Simulation summary

W$_{2}$Mn$_{3}$B$_{5}$ (Amm2)
functional: r2SCAN meta-GGA
largest atomic moment: 2.75 μB
magnetisation: 0.93 T
size of the spin polarisation at Fermi level: 2 %
lead of parallel spins over the best other order: 37.4 meV per magnetic atom

Mn$_{2}$Th$_{4}$Sb$_{3}$N$_{4}$ (I4/mmm)
functional: r2SCAN meta-GGA
largest atomic moment: 4.00 μB
magnetisation: 0.00 T
size of the spin polarisation at Fermi level: 0.0 %
lead of parallel spins over the best other order: -343 meV per magnetic atom

Sr$_{3}$Fe$_{2}$O$_{5}$(OH)$_{4}$ (P1)
functional: r²SCAN+rVV10
largest atomic moment: 3.57 μB
magnetisation: 0.00 T
lead of parallel spins over the best other order: -5 meV per magnetic atom

Mn2RuP2 (P-4m2)
functional: r2SCAN meta-GGA
largest atomic moment: 2.86 μB
magnetisation: 1.03 T
size of the spin polarisation at Fermi level: 68 %
lead of parallel spins over the best other order: 42.4 meV per magnetic atom

ScTi8Cl18 (P1)
functional: r²SCAN+U+rVV10
largest atomic moment: 1.70 μB
magnetisation: 0.02 T

Ti$_{2}$Br (R$\bar{3}$m)
functional: HSE06+D3
largest atomic moment: 1.25 μB
magnetisation: 0.23 T
lead of parallel spins over the best other order: 1 meV per magnetic atom

EuYBrF4 (Pmma)
functional: r2SCAN meta-GGA
remark: the magnetic order is undecided
largest atomic moment: 6.75 μB
magnetisation: 0.62 T
lead of parallel spins over the best other order: 0.0 meV per magnetic atom

NaMnP$_{2}$O$_{7}$ (P1)
functional: r²SCAN+U
largest atomic moment: 3.37 μB
magnetisation: 0.00 T
lead of parallel spins over the best other order: -2 meV per magnetic atom

KZnIr$_{2}$O$_{6}$ (P$\bar{3}$1m)
functional: r2SCAN meta-GGA
largest atomic moment: 0.66 μB
magnetisation: 0.23 T
size of the spin polarisation at Fermi level: 100 %
lead of parallel spins over the best other order: 0.0 meV per magnetic atom

chromium(II,III) fluoride (P$\bar{1}$)
functional: r²SCAN+U
largest atomic moment: 2.91 μB
magnetisation: 0.00 T
lead of parallel spins over the best other order: -74.1 meV per magnetic atom
experiment: Cr2F5 (C2/c): ordered moment 2.66 μB (for Cr, 2 K, neutron powder diffraction)

Tl$_{2}$CuPdCl$_{6}$ (P2$_{1}$/m)
functional: r²SCAN+rVV10
largest atomic moment: 0.58 μB
magnetisation: 0.00 T
lead of parallel spins over the best other order: -7.5 meV per magnetic atom

FeGe$_{2}$N$_{4}$ (I$\bar{4}$2d)
functional: r2SCAN meta-GGA
largest atomic moment: 3.26 μB
magnetisation: 0.57 T
size of the spin polarisation at Fermi level: 100 %
lead of parallel spins over the best other order: 39 meV per magnetic atom

MoIBr$_{3}$ (P2$_{1}$/m)
functional: r²SCAN+rVV10
largest atomic moment: 1.88 μB
magnetisation: 0.00 T

MnPdF$_{6}$ (P$\bar{3}$1c)
functional: r²SCAN+U
largest atomic moment: 3.95 μB
magnetisation: 0.00 T
lead of parallel spins over the best other order: -21 meV per magnetic atom

PbCu(OH)$_{4}$·H$_{2}$O (P1)
functional: r2SCAN meta-GGA
largest atomic moment: 0.67 μB
magnetisation: 0.00 T
lead of parallel spins over the best other order: -1 meV per magnetic atom

FeIn$_{2}$O$_{4}$(OH) (P3m1)
functional: r2SCAN meta-GGA
largest atomic moment: 3.68 μB
magnetisation: 0.00 T
lead of parallel spins over the best other order: -267 meV per magnetic atom

Li$_{3}$Mn$_{4}$Fe$_{2}$Al$_{3}$ (P$\bar{3}$m1)
functional: r2SCAN meta-GGA
largest atomic moment: 3.66 μB
magnetisation: 0.00 T
size of the spin polarisation at Fermi level: 0.0 %
lead of parallel spins over the best other order: -6 meV per magnetic atom

D019 MoCo$_{3}$
functional: DFT (PBE)
largest atomic moment: 0.41 μB
magnetisation: 0.24 T
size of the spin polarisation at Fermi level: 31 %

BaFeMo2O8 (P-3m1)
functional: r2SCAN meta-GGA
largest atomic moment: 3.45 μB

NaCrH4 (P21)
functional: r2SCAN meta-GGA
largest atomic moment: 2.15 μB
magnetisation: 0.00 T
lead of parallel spins over the best other order: -32 meV per magnetic atom

Na$_{3}$MoF$_{6}$ (P2$_{1}$/c)
functional: r²SCAN+U
remark: the magnetic order is undecided
largest atomic moment: 1.74 μB
magnetisation: 0.27 T
lead of parallel spins over the best other order: 0.0 meV per magnetic atom

NiMnO$_{3}$ (R3c)
functional: r²SCAN+U
largest atomic moment: 2.62 μB
magnetisation: 0.25 T
lead of parallel spins over the best other order: -33.3 meV per magnetic atom
experiment: NiMnO3 (R-3): ordered moment 2.2 μB (for Mn, neutron diffraction); NiMnO3 (ilmenite, R-3): saturation magnetisation 0.126 T (298 K)

TiTcI$_{2}$Cl$_{6}$ (Cmmm)
functional: r²SCAN+rVV10
largest atomic moment: 1.88 μB
magnetisation: 0.00 T
lead of parallel spins over the best other order: -23 meV per magnetic atom

VOBr (Pmmn)
functional: r2SCAN meta-GGA
largest atomic moment: 1.50 μB
magnetisation: 0.00 T
lead of parallel spins over the best other order: -13 meV per magnetic atom

NiFeO(AsO$_{4}$) (P4$_{1}$22)
functional: r²SCAN+U
largest atomic moment: 4.01 μB
magnetisation: 0.00 T
lead of parallel spins over the best other order: -50 meV per magnetic atom

EuVHO2 (P4/mmm)
functional: r2SCAN meta-GGA
largest atomic moment: 6.65 μB
magnetisation: 0.00 T
size of the spin polarisation at Fermi level: 0.0 %
lead of parallel spins over the best other order: -85 meV per magnetic atom

orthorhombic LaFeO3 (Pnma)
functional: PBE+U
largest atomic moment: 3.83 μB
magnetisation: 0.00 T
lead of parallel spins over the best other order: -265 meV per magnetic atom
experiment: ordered moment 4.4 μB (orthorhombic perovskite, for Fe, neutron diffraction), saturation magnetisation 0.008294 T (weak ferromagnetism of canted antiferromagnet)

LiV2O5 (Cm)
functional: r²SCAN+U
remark: the magnetic order is undecided
largest atomic moment: 0.63 μB
magnetisation: 0.13 T
lead of parallel spins over the best other order: 0.0 meV per magnetic atom

EuOBr (P4/nmm)
functional: DFT (PBE)
largest atomic moment: 6.04 μB
magnetisation: 0.98 T
size of the spin polarisation at Fermi level: 100 %
lead of parallel spins over the best other order: 1 meV per magnetic atom

KCo2S2 (I4/mmm)
functional: DFT (PBE)
largest atomic moment: 0.83 μB
magnetisation: 0.25 T
size of the spin polarisation at Fermi level: 49 %
lead of parallel spins over the best other order: 7 meV per magnetic atom

Li$_{4}$Mn$_{2}$AgAs$_{3}$ (Imm2)
functional: r2SCAN meta-GGA
largest atomic moment: 4.01 μB
magnetisation: 0.00 T
lead of parallel spins over the best other order: -410 meV per magnetic atom

CaCu$_{3}$Co$_{4}$O$_{12}$ (Immm)
functional: r2SCAN meta-GGA
remark: the magnetic order is undecided
largest atomic moment: 0.53 μB
magnetisation: 0.06 T
size of the spin polarisation at Fermi level: 98 %
lead of parallel spins over the best other order: -1 meV per magnetic atom